W2MoS5Se, sheet by DFT-LDA (remark: doubtful) → ionization energy 5.80 eV
zinc-blende mercuric sulfide by DFT-LDA (remark: doubtful) → density ρ 7.824 g/cc [lab value: density 7.73 g/cm³ (β (black), powder)]
BaAu2PbO4 [C2/m], +1.5% biaxial strain in the (001) plane by DFT (PBE) (remark: doubtful) → density of states N(E) averaged over approximately EF ± 0.2 eV 0.236 states/eV per atom
Ti2NbN3 [P-3m1] by optB88-vdW (remark: doubtful: it includes the strain energy of another functional's geometry) → E_f -1.74 eV per atom
Si5CGe4 [R3m] by MS2 → density of states N(E) averaged over approximately EF ± 0.2 eV 0.039 states/eV per atom
carborundum [P-6m2] by non-SCC DFTB (tight binding) → atomic volume 11.6 Å³ per atom [lab value: SiC (R3m): volume 10.33 Å³/atom (diffraction)]
InGaNAs [R3m] by HSE06 hybrid DFT → calculated band-gap energy 0.00 eV
InGaAl2O6 [R3], -3% biaxial strain parallel to (10-10) by DFT (PBE) → electron effective mass m* 0.29 m_0
MnSe2 [Pnma] by PET-OMat-S (machine-learned potential) → atomic volume 20.6 Å³ per atom [lab value: MnSe2 (Pa-3): volume 22.02 Å³/atom (diffraction)]
SbBO3 [P2_1/m] by DFT (PBE) → ⟨dNN⟩ (Sb site, 12-fold coordination) 2.935 Å
PbSnO2, two-dimensional crystal, under an in-plane biaxial strain of +2% by LAK (remark: doubtful) → ionization energy 5.83 eV
GeSiN2O [Cm] by GLLB-SC → electron effective mass m* 0.46 m_0
Ge7Si5 [Cm] by rev-vdW-DF2 → hole effective mass mh* harmonically averaged over directions 0.125 m_0
SnRuAs2 [R3m] by DFT (PBE) → density of states N(E) averaged over approximately EF ± 0.2 eV 0.649 states/eV per atom, ⟨vF⟩ 4.488 10⁵ m/s
RuPdZn2 [Pmm2] by DFT (PBE) → density of states N(E) averaged over approximately EF ± 0.2 eV 0.705 states/eV per atom, ⟨vF⟩ 3.686 10⁵ m/s
GaAlBi2 [P3m1] by PBEsol+D3(BJ) → lowest zone-centre optic mode frequency (negative when imaginary) 22.16 cm⁻¹
ZnS [P6422] by DFT (PBEsol) → relative energy vs. the sphalerite-type polymorph 163.5 meV atom⁻¹
YPd3Ge [P4mm], +1% biaxial strain parallel to (001) by DFT (PBEsol) → atomic volume 18.0 Å³ per atom
anatase-type ZrO2 [I41/amd], +1.5% uniaxial strain along [001] by PET-OMat-S+D3(BJ) (machine-learned potential) → strain energy 1.324 meV atom⁻¹, uniaxial normal stress (compression negative) 1.947 GPa
Pb8S2Se3Te3 [Pmm2] by r2SCAN meta-GGA (remark: doubtful: it includes the strain energy of another functional's geometry) → E_f -0.58 eV per atom
ZrTiO4 [P21/m] by DFT-LDA (remark: doubtful: the cell's symmetry or starting geometry may have kept it from a lower structure) → hole effective mass mh* harmonically averaged over directions 2.056 m_0
tantalum(V) oxide [Cmmm], +3% uniaxial deformation along [100], cell otherwise fixed by DFT (PBE) (remark: without LO-TO splitting) → top zone-centre optical mode 785 cm⁻¹
ZrVS4 [P-6m2], +1% biaxial strain parallel to (0001) by DFT-LDA → density of states N(E) averaged over approximately EF ± 0.2 eV 0.486 states/eV per atom, electron spin polarization in an energy window around EF -44.74 %, maximum site-projected spin moment 0.499 μB
CuMnF5 [P2_1/c] by PBE+U → maximum site-projected spin moment 3.930 μB
Ca3ZnCrO6 [R-3c] by PBE+U → E_f -2.70 eV per atom
ZnSnS2, two-dimensional crystal by DFT (PBE) → calculated band-gap energy 1.71 eV
rock-salt caesium chloride by r2SCAN meta-GGA (remark: doubtful) → hole effective mass mh* harmonically averaged over directions 1.887 m_0
BiAsTa2O4S4, two-dimensional crystal by WC (remark: doubtful) → ionization energy 6.28 eV
In4GaP3As2 [R3m], +2.4% biaxial strain parallel to (0001) by PET-MAD-S 1.6 (machine-learned potential) → atomic volume 26.6 Å³ per atom
HfGe2TiO8 [C2/m], -2% biaxial strain parallel to (010) by r2SCAN meta-GGA → maximum first-shell Ti–neighbour separation r_max 1.970 Å, out-of-plane strain normal to (010) 1.362 %
hcp Ag [P63/mmc], -3.6% biaxial strain in the (0001) plane, other dimensions held by EAM (force field) → lowest zone-centre optic mode frequency (negative when imaginary) 80.99 cm⁻¹
SnCdS2 [P4/mmm] by DFT-LDA → E_f -0.56 eV per atom